First-principles data

Crystal  Symmetry  Case  Functional  Volume [Å³/atom]  measured
B20 PtAl  P2₁3, no. 198  pressure: 3 GPa  PW91  14.6  -
ZrWGe2  P-6m2  -  r2SCAN  18.5  -
hcp Cd  P63/mmc  -  PBE  22.9  volume 21.59 Å³/atom (diffraction)
Ag₂In  R3̄m, no. 166  -  revPBE  20.8  -
Ca₃La  Pm3̄m, no. 221  -  r2SCAN+D4  42.3  -
Cu  Fm-3m  at 4.5 GPa  r2SCAN  11.2  Cu (Fm-3m) at ambient pressure: volume 11.79 Å³/atom (293 K, diffraction)
Ta₂RhCu  I4/mmm, no. 139  -  SevenNet-0 (machine-learned potential)  15.6  -
CdZnTe₂  P4̄m2, no. 115  -  PET-OMAD-S (machine-learned potential)  31.0  -
In₂AlP₃  I4̄m2, no. 119  -  GFN1-xTB (tight binding)  24.6  -
antifluorite K2O  Fm-3m  -  PBE  22.4  volume 22.22 Å³/atom (diffraction)
body-centered cubic V  -  pressure: 16 GPa  MEAM (force field)  12.8  V (Im-3m) at ambient pressure: volume 13.85 Å³/atom (300 K, diffraction)
B2 AgCd  -  -  LDA  17.3  volume 18.46 Å³/atom (diffraction)
InB2P2As  P3m1  -  PBEsol  16.1  -
Hg₂SeTe  P4̄m2, no. 115  -  PET-OMAD-S (machine-learned potential)  31.7  -
HfTaN2  P-6m2  -  PBE  11.2  -
C  R3̄m, no. 166  under biaxial strain of -4.5% in the (0001) plane  r2SCAN+rVV10  8.0  unstrained C (Fd-3m): volume 5.67 Å³/atom (diffraction)